First-principles data

compound	space group	case	lab value	theory	remark	result
Ag2CuPS4	Aem2, no. 39	-	-	LDA	doubtful: it includes the strain energy of another functional's geometry	formation energy -0.26 eV atom⁻¹
Nb4Co3	P6/mmm	-	-	r2SCAN	-	volume 14.4 Å^3/atom
HfCuPb intermetallic	P63/mmc, no. 194	on the lattice of HfCuSn	-	r2SCAN	-	⟨d_NN⟩ 2.720 Å; average Pb-site bond length (3 nearest neighbors) 2.570 Å
Nb3MoN4	P-6m2	-	-	PBEsol	-	mean density of states in a window of roughly ±0.2 eV centred on E_F 0.268 states/eV per atom
AgPt2CoAl4	Cmmm	-	-	SevenNet-l3i5 (machine-learned potential)	doubtful: it relaxed to a cell whose proportions differ from the given one's by over 8%	frequency of the lowest Γ-point optical mode (negative values denote imaginary frequencies) 15.05 cm⁻¹
scheelite-type KTcO4	-	-	a = 5.654 Å (scheelite, X-ray diffraction)	PBEsol	-	a 5.654 Å; c-axis lattice parameter 12.59 Å; density 3.316 g/cc; ⟨d_NN⟩ 1.890 Å; smallest first-neighbour distance of oxygen 1.713 Å; maximum first-shell bond length around oxygen 1.713 Å
Hf3S5Se	Cm, no. 8	-	-	r2SCAN	-	hole effective mass m_h* harmonically averaged over directions 0.350 m0
Ag3Sn intermetallic	P63/mmc, no. 194	+0.8% biaxial strain in the (10-10) plane	unstrained Ag3Sn (Pmmn): volume 18.49 Å³/atom (diffraction)	PBEsol	-	volume 18.3 Å^3/atom
ScWB2 (scandium tungsten boride)	Amm2, no. 38	on the lattice of TiWB2	-	r2SCAN	-	computed energy band gap 0.00 eV
CuCo5 intermetallic	Cmmm, no. 65	+0.75% biaxial strain in the (100) plane	-	HSE03	doubtful: the cells may be in different spin or electronic states, so their differences needn't come from the stated change	mean density of states in a window of roughly ±0.2 eV centred on E_F 0.478 states/eV per atom; spin polarization near the Fermi level -57.91 %; max. atomic spin moment m_s 2.061 Bohr magnetons
Ti3Ru5	P4/mmm	-	-	LDA	-	mean density of states in a window of roughly ±0.2 eV centred on E_F 0.887 states/eV per atom
UCo3 intermetallic	R-3m, no. 166	+3% biaxial strain in the (0001) plane	-	PBEsol	-	volume 13.1 Å^3/atom
FeCoMn4 intermetallic	P21/m, no. 11	-	-	r2SCAN	doubtful	magnetic moment 1.78 μB per atom
Ag8Sn3 intermetallic	C2/m, no. 12	-	-	HSE06	-	formation energy 0.01 eV atom⁻¹
InSb (indium antimonide)	-	-	formation enthalpy -30.5 kJ/mol (298.15 K)	SG4	-	formation energy -0.01 eV atom⁻¹
NbWCr4 intermetallic	Pmma, no. 51	-	-	PET-OMat-S (machine-learned potential)	-	frequency of the lowest Γ-point optical mode (negative values denote imaginary frequencies) 91.36 cm⁻¹
gamma-GaSe	-	+0.8% uniaxial strain along [1-100]	-	LDA	-	energy difference ΔE with respect to the unstrained lattice 0.416 meV per atom; applied uniaxial stress (σ > 0 for tension) 0.687 GPa
YPdAl5	P4/mmm	-0.5% uniaxial strain along [100]	-	HISS+SOC	-	volume 18.0 Å^3/atom
Cs6TaNbSe8 (cesium tantalum niobium selenide)	P-43m, no. 215	on the lattice of Cs6TaNbPo8	-	PBEsol	-	absorption edge at α = 10 μm⁻¹ 2.384 eV; reflectance (589 nm) 19.43 %; refractive index at 589 nm 2.569; absorption index k at 589 nm 0.131; refractive index at 193 nm 1.311; absorption index k at 193 nm 1.099
Nb17O47 (niobium oxide)	P2/m, no. 10	on the lattice of W17O47	-	LDA	-	computed energy band gap 0.00 eV
SrNiMnGe2 (strontium nickel manganese germanide)	I-4m2, no. 119	-	-	vdW-DF	-	mean density of states in a window of roughly ±0.2 eV centred on E_F 0.622 states/eV per atom; spin polarization near the Fermi level 11.73 %; max. atomic spin moment m_s 2.827 Bohr magnetons
Au2ZnGa3 intermetallic	Pn-3m, no. 224	-	-	rSCAN	-	volume 18.6 Å^3/atom
Al3Cu7 intermetallic	Cm, no. 8	on the lattice of Ni3Cu7	-	BEEF-vdW	-	computed energy band gap 0.00 eV
Co2Ni2GeSi	P4mm	-	-	PBEsol+DMFT	-	largest long-lived d-shell local moment in the paramagnetic state 0.396 Bohr magnetons; largest equal-time local magnetic moment of any d shell 1.410 Bohr magnetons; quasiparticle mass renormalization 1.565
Sn2Pb2GeSTe4	Imm2, no. 44	+1% biaxial strain in the (001) plane	-	r2SCAN	-	computed energy band gap 0.77 eV
YZnPS	R-3m, no. 166	-	-	HSE06+D3	-	volume 21.9 Å^3/atom
CuCN2	R-3m, no. 166	-	-	PBEsol+DMFT	-	largest long-lived d-shell local moment in the paramagnetic state 0.032 Bohr magnetons; largest equal-time local magnetic moment of any d shell 0.496 Bohr magnetons; quasiparticle mass renormalization 1.024
Au2AgSb (gold silver antimonide)	P4/mmm, no. 123	-	-	r2SCAN	doubtful	mean density of states in a window of roughly ±0.2 eV centred on E_F 0.352 states/eV per atom
Mg3BN3	P4/mmm, no. 123	+1% uniaxial strain along [001]	-	PBEsol	-	energy difference ΔE with respect to the unstrained lattice 0.786 meV per atom; applied uniaxial stress (σ > 0 for tension) 2.497 GPa
Sr4TiGeO8	Cmmm, no. 65	on the lattice of Sr4SiGeO8	-	HSE06	-	computed energy band gap 4.86 eV
LuSbO4	I41/a	-	-	BEEF-vdW	-	formation energy -2.37 eV atom⁻¹
RbCuF6 (rubidium copper fluoride)	R-3, no. 148	-	-	r2SCAN	-	computed direct band gap 1.123 eV